First-principles data

monoclinic CoMnTa₆C₈ [C2/m], +2% biaxial strain parallel to (100)
functional: DFT (PBEsol)
calculated Eg: 0.00 eV

hexagonal MoVS₂Se₂ [P6̄m2], external pressure of 3 GPa
functional: PBE+D3(BJ)
mean atomic volume: 17.3 Å3/atom

monoclinic Cu₇InO₄ [P2/m], +3% (100) biaxial strain, out-of-plane dimension fixed
functional: PBE0
calculated Eg: 1.86 eV

tetragonal PdCoFe₂ [P4/mmm], shear strain of +3% between the [100] and [001] directions
functional: DFT (PBEsol)
N(E) within ~0.2 eV of EF: 0.972 states/eV per atom
average band velocity magnitude at EF: 3.538 10⁵ m/s
spin polarization near the Fermi level: -64.84 %
maximum spin magnetic moment on a single atom: 2.707 μB
E_strain: 4.236 meV atom⁻¹
shear stress τ: 3.686 GPa

trigonal VWS₂Te₂ [P3m1]
functional: r²SCAN+rVV10
net magnetic moment μ: 0.17 μB/atom

wurtzite gallium phosphide [P6₃mc], cell parameters taken from AlP
functional: HSE06@PBE
calculated Eg: 2.06 eV
measured: GaP (wurtzite, P63mc): band gap = 2.13 eV (nanostructure, 4 K)

MoS₂ (molybdenum disulphide), 2D sheet
functional: MS2
IP: 6.10 eV

4H-Si [P63/mmc]
functional: DFT (LDA)
bulk elastic modulus: 97 GPa
measured: Si (cubic diamond, Fd-3m): bulk modulus = 98 GPa (298 K)

tetragonal PdNi [P4/nmm]
functional: DFT (PBEsol)
polycrystalline longitudinal elastic wave velocity vl: 5.367 km s⁻¹
polycrystalline transverse sound velocity: 2.676 km s⁻¹
elastic-constant Debye temperature TD: 384.5 K

hexagonal In₂SeS [P6₃mc], external pressure of 4 GPa
functional: GW (G₀W₀@PBE)
calculated minimum direct band gap: 1.472 eV

orthorhombic Zr₂SiGeO₈ [Pmmm]
functional: DFT (r2SCAN)
directional harmonic mean hole mass ⟨1/mh*⟩⁻¹: 2.446 mₑ

PbVO3 [P4mm], spins alternating (100) planes
functional: DFT (LDA)
net magnetic moment μ: 0.00 μB/atom